First-principles data

[r2SCAN meta-GGA] geikielite (MgTiO3) in R-3: volume = 10.2 Å^3/atom [experiment: volume = 10.25 Å³/atom (diffraction)]
[GGA-PBEsol] GaAl2Sb3 in P3m1, neutral Ga vacancy, 24-atom cell, from the pure elements (remark: doubtful): defect formation enthalpy ΔHf = 2.12 eV
[MACE-MPA-0 (machine-learned potential)] GeSi2 in Cm, neutral Si vacancy (site 8 of 8), 36-atom cell, Ge-rich: defect formation enthalpy ΔHf = 2.44 eV
[GGA-PBEsol] AuCoNi2Sn4 in P2/m: density of electronic states g(E) within roughly 0.4 eV on either side of the Fermi level = 0.522 states/eV per atom, mixing energy relative to AuNi3Sn4 and AuCo3Sn4 in the P2/m structure = -13.15 meV per atom
[GGA-PBEsol] CrB in Cmcm, P substituting for B, 1 in 12: substitution energy = 1.43 eV
[GGA-PBEsol] FeCoB2 in Pmc21, (010) surface, 7.9 Å film: theoretical E_gap = 0.00 eV
[HSE06@PBE] indium gallium aluminum arsenide (InGaAlAs3) in P3m1, point defect In(Ga) (q = 0), 24 atoms/cell: theoretical max. energy gap near EF = 0.812 eV, theoretical energy gap between occupied and unoccupied states = 0.812 eV
[HSE06 hybrid DFT] HfSnSeS3 in C2/m: theoretical E_gap = 0.67 eV
[GGA-PBEsol] Ge4Sn in Imm2: theoretical E_gap = 0.00 eV
[DFT-LDA] SnSiTe in P4/nmm, point defect Br(Te), 1 of 8 replaced: density of electronic states g(E) within roughly 0.4 eV on either side of the Fermi level = 0.394 states/eV per atom
[GGA-PBEsol] LiC in Immm, neutral Li vacancy, under -1.2% of biaxial strain in the (001) plane, 32-atom cell, Li-rich: defect formation enthalpy ΔHf = 4.27 eV
[r2SCAN meta-GGA] Zr in Fm-3m, (001) surface, 8.9 Å film: density of electronic states g(E) within roughly 0.2 eV on either side of the Fermi level = 1.903 states/eV per atom
[PET-OMAD-S (machine-learned potential)] HgCdSeTe in Pmm2, point defect Cu(i) (q = 0), 32-atom supercell, referenced to the pure elements: defect formation enthalpy ΔHf = 0.86 eV
[PET-MAD-S 1.6+D3(BJ) (machine-learned potential)] ZnSnAsP in Cc: volume = 23.5 Å^3/atom
[DFT-LDA] SnGe2ZnO4 in Pmm2 (remark: doubtful: it includes the strain energy of another functional's geometry): mixing energy relative to Sn3ZnO4 and Ge3ZnO4 in the Pmm2 structure = 6.268 meV per atom
[r2SCAN meta-GGA] PtCu, (11-20) film, about 10 Å thick ({110} on the underlying cubic axes), with Ag for the outermost Cu: density of electronic states g(E) within roughly 0.2 eV on either side of the Fermi level = 0.526 states/eV per atom
[PW91] SiO2 in Ima2, point defect N(O) (site 3 of 3), 6.25% N doping: total spin magnetic moment of the cell = 1 μ_B, max. atomic spin moment ms = 0.704 μ_B
[GGA-PBEsol] Ti3Ag in P63/mmc, (0001) surface, 4.8 Å film: density of electronic states g(E) within roughly 0.2 eV on either side of the Fermi level = 1.841 states/eV per atom
[r2SCAN+D3(BJ)] tetradymite-type Sb2SeTe2 in R-3m, two-dimensional structure, 1-layer slab: theoretical lowest direct bandgap = 1.076 eV [experiment: bulk Sb2SeTe2 (R-3m): band gap = 0.34 eV (296 K, optical transmission)]
[GGA-PBE] sphalerite-type CdSe, point defect v(Cd) (q = 0), 32 atoms/cell: avg. 1NN radial relaxation around the defect (+ outward, − inward) = -0.170 Å, greatest distance moved by any host atom = 0.170 Å
[GGA-PBEsol] MoCrAl in I4mm, (110) surface, 10.8 Å film (remark: doubtful): workfunction = 4.90 eV
[PET-OMAD-S (machine-learned potential)] MnP-type VAs, (001) surface, 6.3 Å thin film: specific surface energy = 1.73 J/m^2
[B3LYP] scandium manganese selenide (Sc2MnSe4) in I41/amd, point defect Zn(Mn), 1 of 4 replaced: theoretical max. energy gap near EF = 1.755 eV, theoretical energy gap between occupied and unoccupied states = 1.755 eV, total spin magnetic moment of the cell = 15 μ_B, max. atomic spin moment ms = 4.406 μ_B
[DFT-LDA] rhombohedral Sb in R-3m, (0001) surface, 7.4 Å film: density of electronic states g(E) within roughly 0.2 eV on either side of the Fermi level = 0.117 states/eV per atom